TiIrCoAl (F-43m) was studied in MS-PBEl, where its mean atomic volume equals 13.5 Å³/atom.
InFBrI (R3m) was studied in BEEF-vdW, where its electron effective mass equals 0.19 m₀.
K2MgTiTe4 (I-42m) was studied in DFT-PBEsol, where its electron effective mass equals 1.11 m₀.
Within DFT (LDA), LiInS2 (P3m1) is found to have a mean atomic volume of 19.5 Å³/atom. Measurements on LiInS2 (Pna21) find a volume of 22.43 Å³/atom (diffraction).
Within HSE06@PBE, KBe2BO3F2 (R32) is found to have a calculated minimum direct band gap of 8.034 eV. When it is measured, the optical gap is 9.7 eV (7 K, lowest).
BaCd2 (Fd-3m) was studied in PBEsol+D3(BJ), where its mean atomic volume equals 27.2 Å³/atom.
Within DSH, In3Ga4P6As (R3m) ((0001)-plane biaxial strain: +3%, cell clamped out of plane) is found to have a calculated E_gap of 1.24 eV.
Within DFT-r2SCAN, PbPtS3Se (C2/m) is found to have a lowest zone-center optical phonon frequency (negative if imaginary) of 46.00 cm^-1, an orientation-averaged phonon thermal conductivity at 300 K of 7.701 W/mK and a directionally averaged lattice thermal conductivity at 300 K without isotope scattering of 7.781 W/mK.
B2 CoGa (uniaxial [001] strain of +2%, laterally clamped) was studied in DFT-PBEsol, where its calculated E_gap equals 0.00 eV.
SrMg5P4 (P-3m1) was studied in DFT-r2SCAN, where its hole conductivity effective mass (directional harmonic mean) equals 0.363 m₀, its modulus of rigidity (Hill average) equals 35.07 GPa, its Hill-averaged Young's modulus equals 88.65 GPa, its C11 equals 116.7 GPa and its C12 equals 51.04 GPa.
Within DFT-r2SCAN, CaZn2P2 (P-3m1) (uniaxial [11-20] strain of +4.5%, laterally clamped) is found to have a strain-induced change in total energy of 17.54 meV per atom and a uniaxial stress (+ tensile, − compressive) of 6.224 GPa.
Al3PAs2 (I-4m2) ((110) in-plane biaxial strain of -0.8%) was studied in GFN1-xTB (tight binding), where its strain-induced change in total energy equals 0.760 meV per atom and its avg. in-plane stress (+ = tension) equals -0.720 GPa.